Calculations on IrRuRh3Pt2 (Cm) with DFT-PBEsol yield an average volume per atom of 14.0 Å^3/atom.
Calculations on SbSe (C2/m) with r2SCAN+D3(BJ) yield an average volume per atom of 29.2 Å^3/atom.
Calculations on Ta3CuAu2Zn6 (Cmmm) with DFT-r2SCAN yield an average volume per atom of 15.2 Å^3/atom.
Calculations on LiMgH3 (R-3) with DFT-r2SCAN yield an average volume per atom of 9.5 Å^3/atom.
With PET-OMat-S (machine-learned potential), we obtain for orthorhombic ordered Ga<sub>0.4</sub>Al<sub>0.6</sub>P<sub>0.6</sub>Sb<sub>0.4</sub> (Imm2) an average volume per atom of 24.2 Å^3/atom.
With MACE-MPA-0 (machine-learned potential), we obtain for tetragonal AgRb<sub>5</sub>O<sub>2</sub>S (P4/mmm) an average volume per atom of 32.7 Å^3/atom.
Calculations on monoclinic intermetallic Sr<sub>2</sub>Ag (C2/m) with PET-OMAD-S (machine-learned potential) yield an average volume per atom of 37.7 Å^3/atom.
With DFT-r2SCAN, we obtain for orthorhombic intermetallic Ir<sub>2</sub>Ni<sub>5</sub>Ga (Fmmm) an average volume per atom of 11.8 Å^3/atom.
Calculations on tetragonal Ta<sub>4</sub>NbC<sub>4</sub> (tantalum niobium carbide) (I4/m) with DFT-PBEsol yield an average volume per atom of 12.0 Å^3/atom.
With DFT-r2SCAN, we obtain for monoclinic intermetallic Ta<sub>2</sub>Pt<sub>4</sub>Ni<sub>3</sub> (C2/m) an average volume per atom of 14.1 Å^3/atom.
Calculations on tetragonal NaAlSe<sub>2</sub> (sodium aluminum selenide) (I-42d) with DFT (LDA) yield an average volume per atom of 25.0 Å^3/atom. When NaAlSe2 (C2/c) is measured, the volume is 24.88 Å³/atom (diffraction).
With DFT-r2SCAN, we obtain for ZrRh8Sb2 (Immm) an average volume per atom of 16.0 Å^3/atom.
With DFT-r2SCAN, we obtain for monoclinic InCuSTe (Cc) an average volume per atom of 25.4 Å^3/atom.
With DFT-r2SCAN, we obtain for tetragonal BiGaPt<sub>2</sub>ZrHf (I-4) an average volume per atom of 21.2 Å^3/atom.
With MACE-MPA-0 (machine-learned potential), we obtain for trigonal GaAl<sub>2</sub>B<sub>3</sub>N<sub>6</sub> (P31m) an average volume per atom of 8.4 Å^3/atom.
With DFT-PBEsol, we obtain for orthorhombic ordered Al<sub>0.6</sub>In<sub>0.4</sub>P<sub>0.6</sub>Sb<sub>0.4</sub> (Imm2) an average volume per atom of 25.6 Å^3/atom.
Calculations on tausonite (TiSrO<sub>3</sub>) with DFT-PBEsol yield an average volume per atom of 11.8 Å^3/atom. When it is measured, the volume is 11.91 Å³/atom (diffraction).
Calculations on Hf4Ta4Mn7Ru (P-43m) with DFT-r2SCAN yield an average volume per atom of 15.0 Å^3/atom.
With HSEsol, we obtain for trigonal Na<sub>3</sub>HCl<sub>2</sub> (P-3m1) an average volume per atom of 19.4 Å^3/atom.
With SevenNet-l3i5 (machine-learned potential), we obtain for orthorhombic intermetallic SrMgSn (Pnma) an average volume per atom of 30.1 Å^3/atom. When SrMgSn (Pnma) is measured, the volume is 29.35 Å³/atom (diffraction).
With vdW-DF3-opt2, we obtain for orthorhombic WTiGe<sub>2</sub>Si<sub>2</sub> (F222) an average volume per atom of 14.6 Å^3/atom.
Calculations on rhombohedral RbBrF<sub>6</sub> (R-3m) with DFT-r2SCAN yield an average volume per atom of 16.2 Å^3/atom.
With DFT-r2SCAN, we obtain for hexagonal HfCrAs (hafnium chromium arsenide) (P-62m) an average volume per atom of 15.4 Å^3/atom.
Calculations on In3AsS2 (Immm) with r2SCAN+SOC yield an average volume per atom of 22.5 Å^3/atom.
Calculations on IrInO4 (P21/c) with MACE-MPA-0 (machine-learned potential) yield an average volume per atom of 12.2 Å^3/atom.
Calculations on cubic intermetallic V<sub>3</sub>CrPt<sub>12</sub> (Im-3m) with DFT-PBEsol yield an average volume per atom of 14.4 Å^3/atom.
Calculations on orthorhombic Ru<sub>2</sub>YBP (Cmcm) with optPBE-vdW yield an average volume per atom of 15.3 Å^3/atom.
With DFT-PBEsol, we obtain for SrPd2GaSi (P4/nmm) an average volume per atom of 18.7 Å^3/atom.
Calculations on monoclinic intermetallic Mg<sub>10</sub>Ag<sub>12</sub>CdPb (C2/m) with DFT-HSE06 yield an average volume per atom of 18.9 Å^3/atom.
With DFT-PBEsol, we obtain for monoclinic Ru<sub>2</sub>CaSO<sub>5</sub> (Cm) an average volume per atom of 13.4 Å^3/atom.
Calculations on orthorhombic In<sub>2</sub>AlCo<sub>3</sub>Ir<sub>3</sub>Hf<sub>3</sub> (Imm2) with DFT-HSE06 yield an average volume per atom of 16.0 Å^3/atom.
Calculations on tetragonal Ni<sub>4</sub>Fe<sub>2</sub>AlMgC<sub>2</sub> (I4/mmm) with DFT-r2SCAN yield an average volume per atom of 10.5 Å^3/atom.